Simulation summary

DFT (PBE) gives Hf5 O13 Sc2 [Cm, No. 8] a volume of 14 Å³ per atom. r2SCAN meta-GGA gives Ca2 H6 Mn1 Re1 [Fm$\bar{3}$m, No. 225] a volume of 10 Å³ per atom. r2SCAN meta-GGA gives ScMoF6 [P-6] a volume of 15 Å³ per atom. When Tl3PS4 (Pnma) is measured, the volume is 26.53 Å³/atom (diffraction). r2SCAN+rVV10 gives Tl3PS4 [Cmc21] a volume of 27 Å³ per atom. r2SCAN+rVV10 gives Bi1 Li1 Te2 [Fd$\bar{3}$m, No. 227] a volume of 29 Å³ per atom. Experimentally, Hg1 N1 O3 (P21) has a volume of 15.12 Å³/atom (diffraction). r2SCAN+D4 predicts that Hg1 N1 O3 [C2/m, No. 12] has a volume of 16 Å³ per atom. r2SCAN meta-GGA predicts that YCo3ZnB [P6/mmm] has a volume of 13 Å³ per atom. Measurements on Mn2Sb2O7 (P3121) find a volume of 11.80 Å³/atom (diffraction). r2SCAN+U predicts that pyrochlore Mn$_{2}$Sb$_{2}$O$_{7}$ has a volume of 12 Å³ per atom. r2SCAN+U predicts that K2MnVCl6 [Fm-3m] has a volume of 25 Å³ per atom. DFT (PBE) predicts that Ag1 Cl4 I1 [C2/c, No. 15] has a volume of 34 Å³ per atom. Measurements on HgCr2O4 (Fd-3m) find a volume of 11.53 Å³/atom (293 K, diffraction). HSE06 hybrid DFT predicts that HgCr2O4 [Fd-3m] has a volume of 12 Å³ per atom. DFT (PBE) predicts that K2HoIO6 [Fm-3m] has a volume of 14 Å³ per atom.